Simulation summary

Crystal; Symmetry; Case; measured; Theory; Remark; Result
L12 ZrIr3; Pm-3m; at 2 GPa; -; BEEF-vdW; -; "average DOS within approximately ±0.2 eV of the Fermi level 0.736 states/eV per atom; average v_F 4.899 10⁵ m/s; Hill-averaged shear modulus G_H 153.7 GPa; aggregate Young's modulus Y (VRH) 386.9 GPa; C11 404.6 GPa; C12 198.8 GPa"
Zn3P2O8; P-1; -; -; HSE06; -; bulk modulus 78 GPa
CaZn; Pnma; -; -; MACE-MPA-0 (machine-learned potential); -; formation energy -0.26 eV/atom
Pt3PdSe8; R-3m; +3.6% shear strain between [11-20] and [0001]; -; HSE06+D3(BJ); -; theoretical electronic band gap 0.00 eV
Lu4SnSiS2; I-4m2; -; -; PBEsol; -; volume 21.9 Å³/atom
CaSF; C2/m; -; -; r2SCAN; -; Debye temperature (elastic) 357.6 K
Zr2CoPtSi2; C2/m; -; -; HSE06; -; "average DOS within approximately ±0.2 eV of the Fermi level 0.338 states/eV per atom; Hill-averaged shear modulus G_H 120.3 GPa; aggregate Young's modulus Y (VRH) 299.4 GPa; Hill-averaged Poisson ratio 0.244; longitudinal sound speed in the polycrystalline material 6.338 km/s; speed of sound (shear waves, polycrystal) 3.687 km/s"
Ni3CuAl2; P3m1; -1.2% biaxial strain in the (11-20) plane; -; HISS; -; volume 11.7 Å³/atom
C13H10N4O5; C2; +3% biaxial strain in the (010) plane, other dimensions held; -; HSE06+D3; -; "nearest-neighbor distance averaged over all atoms 1.148 Å; minimum first-shell distance around C 1.080 Å; largest C–ligand distance in the first coordination shell 1.459 Å"
CoPt; P-3m1; +1% biaxial strain in the (0001) plane; unstrained CoPt (P4/mmm): net moment = 1.2 μB/atom; LDA; -; net spin moment 1.04 μ_B/atom
Mo2RhAl; P4/mmm; on the lattice of Mo2RhCo; -; MACE-MPA-0 (machine-learned potential); -; bulk modulus 321 GPa
Pb2ZnO2Cl2; C2/m; -; -; HLE17; -; direction-averaged hole mass m_h (harmonic mean) 1.783 m_0
Ca2IrGaO6; C2/m; -; -; GAM; -; net spin moment 0.20 μ_B/atom
In8N7Sb; P-4m2; -; -; PBEsol; -; lowest optical-branch frequency at the BZ center (negative for an imaginary mode) 58.13 cm⁻¹
Co3Zn2B2; Cmmm; no spin; -; HISS; -; theoretical electronic band gap 0.00 eV
PbSrTi2O6; P4/mmm; at 6 GPa; -; mBJ; doubtful; direction-averaged hole mass m_h (harmonic mean) 0.940 m_0